DFT (PBE) gives a (010) slab of BaNCSCl (P2₁/m, #11) (4.6-Å-thick slab) a calculated smallest direct gap of 4.334 eV.

hybrid DFT (HSE06) predicts that a (100) slab of TiZrO₄ (I4̄m2, #119) (7.8-Å-thick slab) has a calculated smallest direct gap of 4.762 eV. When bulk TiZrO4 (alloy, Pbcn) is measured, the band gap is 3.65 eV (diffuse reflectance at room temperature).

HSEsol predicts that a two-dimensional structure of BiSnSbTe₄ (R3m, #160) (thickness 1 layer) has a calculated smallest direct gap of 1.069 eV.

DFT-LDA gives the (100) surface of monoclinic GaAlO3 (C2/m) (11.8 Å film) a calculated smallest direct gap of 3.150 eV. Experiment gives GaAlO3 (alloy, R-3c) a band gap of 6.45 eV (film, XPS energy-loss onset).

hybrid DFT (HSE06) predicts that a (112̄0) slab of In₃PAs₂ (P3m1, #156) (8.5-Å-thick slab) has a calculated smallest direct gap of 1.682 eV. As measured, bulk In3PAs2 (alloy, F-43m) has a band gap of 0.7 eV (0 K, transmission edge and photoluminescence).

HSE06@PBE predicts that the (010) surface of K2PtS2 (Immm) (13.7 Å film) has a calculated smallest direct gap of 2.318 eV.

HSE06@PBE gives a two-dimensional structure of SnPbI₆ (R3, #146) (2L) a calculated smallest direct gap of 1.525 eV.

PBE+D3(BJ) predicts that a (112̄0) slab of AlIn₂NP₂ (P3m1, #156) (7.7-Å-thick slab) has a calculated smallest direct gap of 0.961 eV.

WC predicts that the (110) surface of zinc-blende GaSb (F-43m) (17.1 Å film) has a calculated smallest direct gap of 0.660 eV. In experiments on bulk GaSb (sphalerite, F-43m), the band gap is 0.7 eV.

HSE06@PBE predicts that GeSiO4 (P21/c) has a calculated smallest direct gap of 4.573 eV.

DFT (r2SCAN) gives a two-dimensional structure of TiAsI (P3m1, #156) (thickness 1 layer) a calculated smallest direct gap of 1.099 eV.

PBE0@PBE gives a (110) slab of zinc-blende AlN (12.4-Å-thick slab) a calculated smallest direct gap of 5.011 eV. Experiment gives AlN (F-43m) a smallest direct gap of 5.93 eV (film, spectroscopic ellipsometry).

PBE+D3(BJ) gives Zn₂PI (R3m, #160) a calculated smallest direct gap of 0.861 eV.

r²SCAN+rVV10 gives a two-dimensional structure of GeH (P3̄m1, #164) (3L) a calculated smallest direct gap of 1.405 eV.

r²SCAN+D3(BJ) gives a sheet of Sb2Se2Te (R3m) (2 layers) a calculated smallest direct gap of 0.513 eV.

hybrid DFT (HSE06) gives CuK₂As (Cmcm, #63) a calculated smallest direct gap of 1.878 eV.